## In2Te5(II) [C2/c, no. 15]
rVV10 results
volume: 35.8 Å3/atom
experiment: volume = 35.19 Å³/atom (diffraction)

## GaAl5P4Sb2 [Cm]
DFT-PBEsol results
volume: 23.1 Å3/atom

## TiV2MoSi2 [Pm, no. 6]
PET-OMAD-S (machine-learned potential) results
volume: 13.7 Å3/atom

## HfNbPt2Ge2 [Pmn21]
MACE-MPA-0 (machine-learned potential) results
volume: 16.5 Å3/atom

## cubic CaGeO3 perovskite [Pm-3m, no. 221]
HISS results
volume: 10.2 Å3/atom
experiment: CaGeO3 (Pnma): volume = 10.32 Å³/atom (diffraction)

## SrAlNbO5 [C2/c, no. 15]
DFT-r2SCAN results
volume: 13.3 Å3/atom

## TaCo4 [I4/m, no. 87]
EAM (force field) results
volume: 12.2 Å3/atom

## HfS [I41md, no. 109]
DFT-r2SCAN results
volume: 17.1 Å3/atom

## ScPdAuZn [F-43m, no. 216]
PET-OMAD-S (machine-learned potential) results
volume: 16.1 Å3/atom

## Ca2PdIn [P4/mmm]
PET-OMat-S (machine-learned potential) results
remark: doubtful: it relaxed to a cell whose proportions differ from the given one's by over 8%
volume: 25.3 Å3/atom

## Mg3ZnHf4N8 [C2, no. 5]
DFT-HSE06 results
volume: 13.8 Å3/atom

## Zr4SnC2As [Amm2, no. 38]
DFT-PBEsol results
volume: 16.8 Å3/atom

## BaMo2F8 [Immm]
r²SCAN+D3(BJ) results
remark: not the ground state
volume: 14.4 Å3/atom

## Au5Ag4 [I4/mmm, no. 139]
r²SCAN+D4 results
volume: 17.2 Å3/atom

## V7Pt [I4/mmm, no. 139]
DFT-r2SCAN results
volume: 13.3 Å3/atom

## Ag2GeS2Se [Cmc21, no. 36]
PET-OMat-S (machine-learned potential) results
volume: 24.2 Å3/atom

## LaYAgCu [F-43m, no. 216]
r²SCAN+SOC results
volume: 24.3 Å3/atom

## Cu2CdAlTe4 [Fmm2]
PET-OMat-S (machine-learned potential) results
volume: 29.1 Å3/atom

## Zr2NiGeSi [C2/m, no. 12]
r²SCAN+rVV10 results
volume: 16.3 Å3/atom

## Y5Ag [P4/mmm]
SevenNet-0 (machine-learned potential) results
volume: 30.0 Å3/atom

## Pb3Sn2Se5 [Immm, no. 71]
DFT-PBEsol results
volume: 27.6 Å3/atom

## HfSHBr [R3m]
HSE06+D3 results
volume: 17.7 Å3/atom

## Ca6SeTe5 [C2/m]
DFT-r2SCAN results
volume: 31.4 Å3/atom

## In2Al2P3Sb [Cm, no. 8]
DFT-PBEsol results
volume: 24.6 Å3/atom

## MnFe5CoGe [Pm, no. 6]
MACE-MPA-0 (machine-learned potential) results
volume: 11.8 Å3/atom

## Y3ScAg2 [P4/mmm]
PET-MAD-S 1.6 (machine-learned potential) results
volume: 25.7 Å3/atom

## Ca2PdAgP2 [Amm2, no. 38]
DFT-PBEsol results
volume: 19.9 Å3/atom

## In2Te [C2/m, no. 12]
DFT-PBEsol results
volume: 29.4 Å3/atom

## MoIr3Co2 [P-1]
DFT-PBEsol results
volume: 13.1 Å3/atom

## Zr6InBi [Pm-3, no. 200]
DFT-PBEsol results
volume: 22.0 Å3/atom

## CsRbV2N4 [F-43m, no. 216]
BEEF-vdW results
volume: 18.4 Å3/atom

## 211 MAX phase Ta2AlC
PET-OMat-S (machine-learned potential) results
volume: 14.5 Å3/atom